First-principles data

r²SCAN predicts that Mo3Co (#123) has a density of states within about 0.2 eV of the Fermi energy of 0.730 states/eV per atom, a mean Fermi speed of 4.623 10⁵ m/s, a spin polarization P close to the Fermi level of 18.40 % and a largest single-site spin moment (m_max) of 1.797 μB.
PET-OMat-S (machine-learned potential) gives Sn3Ge13 (#156) a lowest ω_opt(Γ) (< 0 if imaginary) of 25.34 cm^-1.
GGA-PBE gives PtNi2 (#139) (uniaxial [110] strain of -1.6%) an average transverse strain of 0.654 %.
CHGNet 0.3.0 (machine-learned potential) gives Li2TiO3 (lithium metatitanate) (#15) ((001) biaxial strain, ε∥ = -2.4%, ε⊥ = 0) a strain energy of 8.018 meV atom⁻¹ and a mean in-plane stress σ∥ (positive = tensile) of -6.327 GPa.
rigid-ion Morse (force field) gives TiO2 (titanium dioxide) (#137) (P = 2 GPa) (remark: doubtful: it relaxed to a cell whose proportions differ from the given one's by over 8%) a lowest ω_opt(Γ) (< 0 if imaginary) of 188.5 cm^-1.
MACE-MPA-0+D3(BJ) (machine-learned potential) predicts that Ag2GaAlO4 (#187) has a volume of 12 Å^3/atom.
GGA-PBE gives Li2CdMn3O8 (#166) (biaxially strained by -1.5% in the (11-20) plane) an a-axis lattice constant of 5.740 angstrom, a unit cell dimension c of 16.32 angstrom, a crystallographic density Dx of 4.435 g/cm^3, an avg. NN distance rNN of 1.912 angstrom, a shortest O–neighbor distance in the first coordination shell of 1.856 angstrom and a longest O–neighbour distance in the first coordination sphere of 1.955 angstrom.
GGA-PBE predicts that Hf2ZrTiN4 (#8) (biaxially strained by +0.8% in the (001) plane) has a density of states within about 0.2 eV of the Fermi energy of 0.390 states/eV per atom, a strain energy of 2.099 meV atom⁻¹ and a mean in-plane stress σ∥ (positive = tensile) of 4.091 GPa.
r²SCAN predicts that TaMoW2 (#47) has a volume of 16 Å^3/atom.
LDA (VWN) gives CoNiSi4 (#166) (biaxially strained by -1% in the (0001) plane) a density of states within about 0.2 eV of the Fermi energy of 0.177 states/eV per atom.
GGA-PBE gives MgZnSn2O6 (#146) (remark: doubtful: it includes the strain energy of another functional's geometry) a ΔHf of -1.8 eV atom⁻¹.
RPBE gives HfZrO4 (HZO) (#115) (biaxially strained by -1% in the (001) plane) a strain energy of 4.031 meV atom⁻¹ and a mean in-plane stress σ∥ (positive = tensile) of -5.372 GPa.
MACE-MPA-0 (machine-learned potential) gives Si3CSn2 (#156) (P = 8 GPa) a volume of 17 Å^3/atom.
rev-vdW-DF2 gives H (hydrogen) (#139) (uniaxial [001] strain of +2.4%) (remark: doubtful) an avg. NN distance rNN of 0.751 angstrom.
PBEsol+U predicts that CsKMnF4 (#107) (with the lattice vectors of RbKMnF4) has a largest single-site spin moment (m_max) of 4.638 μB.
LDA predicts that Al3B5N8 (#44) has a volume of 9 Å^3/atom.
GGA-PBEsol gives Ni2In3 (#164) (P = 8 GPa) a density of states within about 0.2 eV of the Fermi energy of 0.312 states/eV per atom.
GGA-PBE gives PtTe2 (platinum ditelluride) (#205) a volume of 25 Å^3/atom. Experimentally, PtTe2 (P-3m1) has a volume of 24.43 Å³/atom (diffraction).
PET-OMat-S (machine-learned potential) gives marcasite FeTe2 (Pnnm) (-3% uniaxial strain along [010]) a lowest ω_opt(Γ) (< 0 if imaginary) of 105.9 cm^-1.
PET-OMAD-S (machine-learned potential) gives Pb10S9Se (#12) (uniaxial [001] strain of +4.5%) a strain energy of 6.979 meV atom⁻¹ and a uniaxial stress σ (positive in tension) of 1.989 GPa.
LDA predicts that Zr2GeSiO8 (#65) has a harmonic mean of the directional hole effective masses of 1.751 m_e.
r²SCAN gives Sn4S5Se2Te (#8) (biaxially strained by +2.25% in the (001) plane) a calculated E_gap of 0.5 eV.
r²SCAN+D3(BJ) predicts that Ge7C (#38) has a ΔHf of 0.3 eV atom⁻¹.
r²SCAN+D3(BJ) gives Cd2TeSe (#8) an average electron effective mass of 0.09 m_e.
GGA-PBEsol gives NaCuB2Te4 (#97) (P = 4 GPa) a density of states within about 0.2 eV of the Fermi energy of 0.138 states/eV per atom.
SevenNet-0+D3(BJ) (machine-learned potential) gives calomel (mercurous chloride) a ΔHf of -0.7 eV atom⁻¹. As measured, it has a formation enthalpy of -63.32 kcal/mol for Hg2Cl2, or -0.6865 eV/atom (298.15 K).
r²SCAN predicts that BaPbZr2O6 (#25) ((100) biaxial strain, ε∥ = +3%, ε⊥ = 0) (remark: doubtful) has an average electron effective mass of 0.73 m_e.
r²SCAN predicts that Ti2N2O (#36) has a calculated smallest direct gap of 2.606 eV.
GGA-PBE predicts that SrFe2P4O14 (#2) (non-spin-polarized) has a total energy with respect to the ferromagnetically initialised solution of 1084 meV per Fe atom.
PET-MAD-S 1.6 (machine-learned potential) predicts that CuPb4Se4S4 (#160) (biaxially strained by +2.4% in the (0001) plane) has a strain energy of 6.348 meV atom⁻¹ and a mean in-plane stress σ∥ (positive = tensile) of 1.527 GPa.
BLYP predicts that PbZrO3 (lead zirconate) (#221) (P = 5 GPa) has a Poisson's ratio (Voigt–Reuss–Hill average) of 0.294, a longitudinal sound speed in the polycrystalline material of 5.918 km/s, a S-wave velocity of the polycrystalline material of 3.198 km/s and a Debye temperature ΘD from the average sound velocity of 434.4 K.
r²SCAN predicts that In2GaPAs2 (#44) has a lowest ω_opt(Γ) (< 0 if imaginary) of 53.00 cm^-1.